nonacobalt octasulfide [Fm-3m], +0.75% biaxial strain parallel to (001)
functional: MACE-MPA-0 (machine-learned potential)
mean atomic volume: 14 Å³ per atom
experimental value: unstrained Co9S8 (Fm-3m): volume = 14.39 Å³/atom (diffraction)

CuCrO2 [C2/m], +1% biaxial strain in the (001) plane
functional: GGA-PBEsol
maximum first-shell bond length around chromium: 1.980 Å
strain perpendicular to the (001) plane: -0.618 %

MgGe2ZrO5 [P3m1], +0.75% biaxial strain parallel to (0001)
functional: r²SCAN
remark: doubtful
effective mass of electrons: 0.68 m_e

palladium nickel silicide PdNiSi2 [P21/m], -0.75% biaxial strain parallel to (001)
functional: rSCAN
density of electronic states g(E) within roughly 0.2 eV on either side of the Fermi level: 0.303 states/eV per atom

cadmium mercury telluride Cd4HgTe5 [R3m], +1.6% biaxial strain parallel to (0001)
functional: PET-OMat-S (machine-learned potential)
mean atomic volume: 37 Å³ per atom

cubic perovskite LaCuO3, starting from the Pm-3m structure
functional: DFT-LDA
density of electronic states g(E) within roughly 0.2 eV on either side of the Fermi level: 0.229 states/eV per atom

Al4PAs2Sb [Amm2]
functional: SevenNet-l3i5+D3(BJ) (machine-learned potential)
mean atomic volume: 24 Å³ per atom

Mg3Zn4S3Se4 [Imm2], -4.5% biaxial strain parallel to (001)
functional: SevenNet-l3i5 (machine-learned potential)
strain energy E_s: 19.23 meV per atom
mean in-plane stress σ_∥ (positive = tensile): -3.084 GPa

C54 titanium disilicide [Fddd], uniaxial strain ε = +1.5% along [100]
functional: MACE-MPA-0 (machine-learned potential)
mean atomic volume: 14 Å³ per atom
experimental value: unstrained TiSi2 (Fddd): volume = 14.14 Å³/atom (diffraction)

tin dioxide [P6222]
functional: GGA-PBE
mean atomic volume: 23 Å³ per atom
experimental value: SnO2 (P42/mnm): volume = 11.91 Å³/atom (diffraction)

hafnium titanium nitride Hf3TiN4 [Pm-3m]
functional: r²SCAN
Poisson's ratio from the Hill-averaged bulk and shear moduli: 0.242
aggregate compressional wave velocity V_P: 6.644 km/s
transverse acoustic velocity v_T in polycrystalline form: 3.876 km/s
Θ_D (elastic): 574.0 K

HgZn4S4Se [R3m]
functional: Stillinger-Weber (force field)
lowest optical-branch frequency at the BZ center (negative for an imaginary mode): 39.10 cm⁻¹

hafnium zirconium niobium oxide HfZr2NbO8 [I-4], uniaxial strain ε = -1% along [001]
functional: GGA-PBE
strain energy E_s: 1.039 meV per atom
applied uniaxial stress (σ > 0 for tension): -2.519 GPa

Ir2NiSi6 [Immm]
functional: DFT-LDA
density of electronic states g(E) within roughly 0.2 eV on either side of the Fermi level: 0.254 states/eV per atom

MgAgSb [F-43m], +2.4% biaxial strain in the (001) plane
functional: DFT-LDA
density of electronic states g(E) within roughly 0.2 eV on either side of the Fermi level: 0.170 states/eV per atom
mean Fermi velocity ⟨v_F⟩: 6.961 10⁵ m/s

indium gallium aluminum nitride InGa2Al3N6 [P3m1], uniaxial strain ε = -3% along [0001]
functional: GGA-PBEsol
average Poisson strain: 0.746 %

NaCl-type tin monophosphide, uniaxial strain ε = +3% along [001]
functional: PBE+D3(BJ)
remark: without LO-TO splitting
ω_max(Γ): 156 cm⁻¹

SiGe [P3m1], pressure: 1 GPa
functional: GGA-PBEsol
orientationally averaged effective hole mass (harmonic average): 0.149 m_e

yttrium lutetium oxide YLuO3 [P3m1]
functional: MACE-MPA-0 (machine-learned potential)
K_0: 155 GPa

hafnium tantalum zirconium silicide HfTaZr2Si4 [Pmmm], using the HfTaTi2Si4 cell parameters
functional: GGA-PBE
density of electronic states g(E) within roughly 0.2 eV on either side of the Fermi level: 0.492 states/eV per atom

Ta3NbN4O4 [Cm], -1% biaxial strain parallel to (100)
functional: GGA-PBEsol
effective mass of electrons: 0.85 m_e

cubic double perovskite Ba2CaMoO6
functional: GGA-PBEsol
remark: without LO-TO splitting
ω_max(Γ): 806 cm⁻¹
experimental value: highest zone-centre phonon = 802 cm⁻¹ (powder, Raman)

GeSi5 [P3m1]
functional: HSE
calculated band gap E_g: 1.4 eV

Cd5S2SeTe2 [R3m], uniaxial strain ε = -0.75% along [0001]
functional: PET-MAD-S 1.6 (machine-learned potential)
lowest optical-branch frequency at the BZ center (negative for an imaginary mode): 22.33 cm⁻¹

BaSrHfSnO6 [Pmmm], -0.8% uniaxial strain along [010]
functional: r²SCAN+SOC
mean atomic volume: 14 Å³ per atom

In3GaNAs3 [Pm]
functional: DFT-LDA
mean atomic volume: 23 Å³ per atom

lithium actinium mercury germanide LiAc4HgGe2 [R-3m]
functional: WC
density of electronic states g(E) within roughly 0.2 eV on either side of the Fermi level: 0.988 states/eV per atom

Cu2CdSiO4 [P-3m1], using the Cu2ZnSiO4 cell parameters
functional: GGA-PBEsol
average nearest-neighbor distance: 1.830 Å
average distance from the Cd site to its 6 nearest neighbors: 2.164 Å

TiPBr [P-6m2], -1.5% biaxial strain parallel to (0001)
functional: rVV10
mean atomic volume: 23 Å³ per atom

zincite (zinc oxide)
functional: GGA-PBEsol
ΔE_f: -1.5 eV per atom
experimental value: formation enthalpy = -83.17 kcal/mol (wurtzite)

B2 HfRu [Pm-3m]
functional: MACE-MPA-0 (machine-learned potential)
G_VRH: 88.25 GPa
Young's modulus (Voigt–Reuss–Hill average): 230.2 GPa
elastic stiffness c11: 344.7 GPa
elastic stiffness c12: 121.8 GPa
elastic stiffness c44: 75.45 GPa
Poisson's ratio from the Hill-averaged bulk and shear moduli: 0.304

Pt3PdGeSi3 [Pm]
functional: DFT-LDA
length of lattice vector a: 5.569 Å
unit-cell parameter b: 3.580 Å
unit-cell parameter c: 5.965 Å
ρ: 11.85 g/cm3
average nearest-neighbor distance: 2.421 Å
conventional unit cell angle β: 90.14 °